Simulation summary

With PBE, we obtain for MgZn₂O₃ (P3m1, #156) (P3m1 order with 17% unlike pairs) a formation energy of -1.8 eV/atom. Calculations on cesium lead bromide (Amm2, #38) with PET-OMAD-S (machine-learned potential) yield a volume of 39 Å³/atom. Measurements on CsPbBr3 (Pnma) find a volume of 39.66 Å³/atom (293 K, diffraction). Calculations on Ag₂ZnNiF₇ (Imma, #74) with PBE+U yield a magnetic moment of 0.0 μB/atom. Calculations on hexagonal La2O3 (P-3m1) with PBEsol yield a volume of 16 Å³/atom. Experiment gives La2O3 (Ia-3) a volume of 18.62 Å³/atom (diffraction). Calculations on ditungsten nitride (P3̄1m, #162) (+2% biaxial strain in the (0001) plane) with PBEsol yield a theoretical band gap of 0.0 eV. Calculations on MgZnSi₂Sb₄ (I4̄, #82) with MACE-MPA-0 (machine-learned potential) yield a lowest optical phonon at the zone centre (negative if imaginary) of 45.60 cm⁻¹. Calculations on NiSi2 (Fm-3m) with revPBE yield a density of states at the Fermi level of 0.308 states/eV per atom, a mean Fermi velocity of 7.032 10⁵ m/s, a shear modulus (Hill average) of 48.45 GPa, a Young's modulus (Hill average) of 130.8 GPa, an elastic constant C11 of 183.8 GPa and an elastic constant C12 of 125.4 GPa. Calculations on Ba₂TiCrO₆ (P4/mmm, #123) with SevenNet-l3i5 (machine-learned potential) yield a volume of 13 Å³/atom. Calculations on CdZnSe₂ (P4̄m2, #115) with PBEsol+U yield a theoretical band gap of 0.9 eV. In experiments on CdZnSe2 (alloy, F-43m), the band gap is 2.1 eV (experimental value quoted from Adachi's 2009 compilation). With r2SCAN, we obtain for Heusler Co₂FeIn (Fm3̄m, #225) (remark: doubtful: it includes the strain energy of another functional's geometry) a formation energy of 0.0 eV/atom. Calculations on LuOI (P4/nmm) (-2% biaxial strain in the (001) plane) with PBE+D3(BJ) yield a lattice constant a of 3.778 Å, a lattice constant c of 9.203 Å, a density of 8.037 g/cm³, a mean distance to the nearest neighbour of 2.553 Å, a shortest distance from I to its first shell of neighbours of 3.273 Å and a longest distance from I to its first shell of neighbours of 4.165 Å. Experimentally, unstrained LuOI (P4/nmm) has a = 3.858, c = 9.189 Å. With GFN1-xTB (tight binding), we obtain for MoSSe (P6̄m2, #187) (-2% biaxial strain in the (0001) plane) (remark: doubtful: it relaxed to a cell whose proportions differ from the given one's by over 8%) a lowest optical phonon at the zone centre (negative if imaginary) of 20.85 cm⁻¹. With revTPSS, we obtain for Hf₃Nb₂WN₆ (Cmmm, #65) a density of states within about 0.4 eV of the Fermi level of 0.437 states/eV per atom. With PBE, we obtain for NbVC₂ (R3̄m, #166) a density of 6.849 g/cm³, a mean distance to the nearest neighbour of 2.148 Å, a lattice constant a of 3.076 Å, a lattice constant c of 14.90 Å and a mean distance from the Nb site to its 6 nearest neighbours of 2.206 Å. Calculations on Sr₂WMoO₆ (Fm3̄m, #225) with PBEsol (remark: doubtful: differences from other cells or methods may come from unequal k-meshes, smearings or other settings) yield a largest spin moment on one atom of 0.286 μB. With PBE, we obtain for a sheet of WMoTe4 (-0.75% biaxial strain in its plane) a density of states within about 0.2 eV of the Fermi level of 0.198 states/eV per atom.